First-principles data

| crystal | space group | case | method | remark | result | expt. |
|---|---|---|---|---|---|---|
| Sc₅CuSe₆S₂ | R3m | - | B3PW91 | - | calculated direct gap Eg,dir 2.277 eV | - |
| HfCrRuAl | F4̄3m | - | WC | - | max. atomic spin moment ms 2.771 μ_B | - |
| ordered Cd₀.₂₅Zn₀.₇₅Se | P4̄m2 | - | Stillinger-Weber (force field) | - | elastic stiffness c44 30.13 GPa; νH 0.298; polycrystalline longitudinal sound velocity 4.298 km s⁻¹; shear sound speed (polycrystalline) 2.304 km s⁻¹; Debye temperature ΘD from the average sound velocity 265.8 K | - |
| Sr₃Zn₂Sn₂ | Immm | - | SevenNet-0 (machine-learned potential) | without LO-TO splitting | top zone-centre optical mode 150 cm-1 | - |
| ordered Al₁.₅Ga₀.₅Se₃ | Cm | +3% biaxial strain in the (001) plane, other dimensions held | HSEsol | - | calculated direct gap Eg,dir 2.927 eV | - |
| Pb4SrTe5 | R-3m | +1.6% biaxial strain in the (0001) plane, other dimensions held | PBEsol | - | calculated energy gap 0.9 eV | - |
| Cu2InBSe4 | Fmm2 | - | PBEsol | doubtful: it relaxed to a cell whose proportions differ from the given one's by over 8% | total-energy difference E − E(ordered I4̄) -7.208 meV per atom | - |
| Au₃Bi | Pmmn | - | HSE06 | - | E_form 0.0 eV atom⁻¹ | - |
| In5Ga3P4As4 | Cm | +1.5% biaxial strain in the (010) plane | HSE06 | - | average volume per atom 26 A^3/atom | - |
| TiMoTaC3 | P3m1 | at 16 GPa | r²SCAN | - | average volume per atom 10 A^3/atom | - |
| InIrLi₂ | I4/mmm | - | PBEsol | - | E_form -0.2 eV atom⁻¹ | - |
| SnH₃Br | Pmn2₁ | - | r²SCANh | - | calculated energy gap 4.8 eV | - |
| BaBi₂N₂ | I4/mmm | - | PET-MAD-S 1.6 (machine-learned potential) | - | E_form 0.3 eV atom⁻¹ | - |
| C9H4Cl3IO | P-1 | - | LDA | - | hole effective mass mh* harmonically averaged over directions 2.497 m_e | - |
| CoSn4 | Ccce | on the lattice of AuSn4 | HISS | - | calculated energy gap 0.0 eV | - |
| Mo₃CAs | Cmcm | - | PBEsol | - | average volume per atom 13 A^3/atom | - |
| MnFeCoPt | I4̄m2 | - | PBEsol | not the ground state | lowest optical-branch frequency at the BZ center (negative for an imaginary mode) 153.7 cm-1 | - |
| Ca₄SbBr₅ | C2/m | - | r²SCAN | - | conduction-band effective mass 0.48 m_e | - |
| Mo7Co6 | R-3m | - | HSE06 | - | average volume per atom 13 A^3/atom | - |
| FeCo₃Ni₃ | P6₃/m | -3.6% biaxial strain in the (0001) plane, other dimensions held | r²SCAN | - | average DOS within approximately ±0.4 eV of the Fermi level 0.588 states/eV per atom; spin polarization around the Fermi energy -56.94 %; max. atomic spin moment ms 2.881 μ_B; E_strained − E_unstrained 52.16 meV per atom; mean in-plane stress σ∥ (positive = tensile) -24.16 GPa | - |
| LiN₃ | R3̄m | - | MACE-MPA-0 (machine-learned potential) | without LO-TO splitting | top zone-centre optical mode 2245 cm-1 | LiN3 (C2/m): highest zone-centre phonon = 2092 cm⁻¹ (infrared-active asymmetric azide stretch) |
| MgZn₄Se₂Te₃ | R3m | - | rMS-RPBEl | - | calculated direct gap Eg,dir 0.906 eV | - |
| MnRuSi₂ | P2₁ | - | PBEsol | - | average DOS within approximately ±0.2 eV of the Fermi level 0.616 states/eV per atom; spin polarization around the Fermi energy -37.77 %; max. atomic spin moment ms 0.843 μ_B | - |
| Hg2GeTe4 | I-42m | - | PBEsol | - | E_form -0.1 eV atom⁻¹ | - |
| YGeTaO₆ | P312 | - | r²SCAN | - | E_form -3.0 eV atom⁻¹ | - |
| AsCl₃ | R3̄ | - | vdW-DF | - | calculated energy gap 3.3 eV | - |
| Ni2AuCuIn8 | P422 | +2.25% shear strain between [001] and [110] | HSE06 | - | average DOS within approximately ±0.4 eV of the Fermi level 0.355 states/eV per atom; E_strained − E_unstrained 0.362 meV per atom; σ_shear 0.305 GPa | - |
| CaMnAsH | P4/nmm | - | LDA | doubtful: it includes the strain energy of another functional's geometry | E_form -0.7 eV atom⁻¹ | - |
| VRuCoIn | P4mm | - | mBEEF | - | average DOS within approximately ±0.2 eV of the Fermi level 0.513 states/eV per atom; average electron speed at the Fermi level 2.189 10⁵ m/s; spin polarization around the Fermi energy 79.41 %; max. atomic spin moment ms 1.421 μ_B | - |
| ScSnN₂ | P4/mmm | - | TM | - | average volume per atom 13 A^3/atom | - |
| Cu₂TiSe₂Te | Imm2 | - | PET-MAD-S 1.6 (machine-learned potential) | - | E_form -0.6 eV atom⁻¹ | - |
| Co₄Ni₅Pt | Amm2 | - | PBEsol | - | unit cell dimension a 3.508 angstrom; unit cell dimension b 3.506 angstrom; cell length c 17.77 angstrom; theoretical density 11.00 g/cm^3; ⟨dNN⟩ 2.454 angstrom | - |